formula, space group, system, theory, volume per atom [Å³/atom], expt.
monoclinic Sc5In2N7, C2/m, -, DFT (PBE), 12, -
orthorhombic Ti4CN3, Cmmm, -, CHGNet 0.3.0 (machine-learned potential), 10, -
orthorhombic InSn4, Ccce, -, vdW-DF-C09, 28, -
3C-SiC, F-43m, +1% biaxial strain in the (001) plane, SCAN, 11, unstrained SiC (F-43m): volume = 10.35 Å³/atom (diffraction)
orthorhombic CoCu, Pmm2, (001)-plane biaxial strain: -0.75%, DFT (PBEsol), 11, -
SiGe, Iba2, +1.2% biaxial strain in the (001) plane, Tersoff (force field), 20, -
rhombohedral PbSi4C5, R3m, (0001)-plane biaxial strain: -3.6%, DFT (PBE), 11, -
rhombohedral Ba3AsPO8, R3m, +1.5% axial strain in the [0001] direction, PET-OMat-S (machine-learned potential), 16, -
trigonal Pb2ZnSTe2, P3m1, -, MACE-MPA-0 (machine-learned potential), 36, -
monoclinic ordered Sn1.5Ge0.5SiN4, Pm, under 4 GPa pressure, DFT (r2SCAN), 13, -
rhombohedral copper chromium disulfide (CuCrS2), R-3m, -2% axial strain in the [0001] direction, MACE-MPA-0 (machine-learned potential), 19, "unstrained CuCrS2 (R3m): volume = 16.35 Å³/atom (300 K, diffraction)"
trigonal MgCd2Se2Te, P3m1, -, DFT (PBE), 31, -
SmAlGe, I41md, -, SevenNet-l3i5 (machine-learned potential), 22, -
tetragonal Na3Au2, P4/mmm, under 2 GPa pressure, DFT (PBEsol), 21, -
Cr2AlC MAX phase, P63/mmc, at 3 GPa, DFT (r2SCAN), 11, -
orthorhombic Ta5V3N8, Fmm2, -, DFT (r2SCAN), 10, -
Bi3SbTe6, Pm, +3% biaxial strain in the (001) plane, GFN1-xTB (tight binding), 31, -
Ni2Al5, R-3m, -0.8% biaxial strain in the (0001) plane, EAM (force field), 14, -
rhombohedral ordered CdSe0.5Te0.5, R-3m, -, DFT (PBE), 26, -
MgO, Fm-3m, -0.75% uniaxial strain along [110], PW91, 10, unstrained MgO (Fm-3m): volume = 9.34 Å³/atom (diffraction)
BiTe, P-3m1, -2% biaxial strain in the (0001) plane, PBE+D3(BJ), 33, unstrained BiTe (P-3m1): volume = 33.94 Å³/atom (diffraction)
Rb2KInF6, Fm-3m, +3.6% biaxial strain in the (001) plane, DFT (PBEsol), 20, "unstrained Rb2KInF6 (Fm-3m): volume = 18.78 Å³/atom (298 K, diffraction)"
hexagonal Pd6MoSi6, P6/mmm, -, r²SCAN+rVV10, 15, -
Eu6Ni16Si7, Fm-3m, -, PBE+U, 15, -